First-principles data

1. alpha-CsPbI3 (Pm-3m): PBEsol cell volume per atom 49.1 A^3/atom; vs experiment: CsPbI3 (Pnma): volume = 47.46 Å³/atom (295 K, diffraction)
2. GdLaO6V2 (No. 123), at a pressure of 4 GPa: PBE (remark: not the ground state; doubtful) density of states within about 0.2 eV of the Fermi energy 0.873 states/eV per atom, spin polarization ratio near the Fermi energy -40.00 %
3. CHfTi (No. 160), +1% isotropic strain within the (0001) plane: PBE cell volume per atom 15.0 A^3/atom
4. HfN4Nb2Ti (No. 10): PBEsol enthalpy of formation -1.60 eV per atom
5. 2H-molybdenum ditelluride, +2.4% uniaxial strain parallel to [1-100]: HSE06@PBE calculated energy gap 1.03 eV; vs experiment: unstrained MoTe2 (P63/mmc): band gap = 0.94 eV (room-temperature photoluminescence)
6. thortveitite-type zinc pyrophosphate: mBJ calculated energy gap 5.91 eV
7. Y6ScInN8 (C2/m): PET-OMat-S (machine-learned potential) cell volume per atom 14.1 A^3/atom
8. gallium dichloride (No. 52), -1.5% isotropic strain within the (001) plane: PBE electron effective mass m* 0.93 m0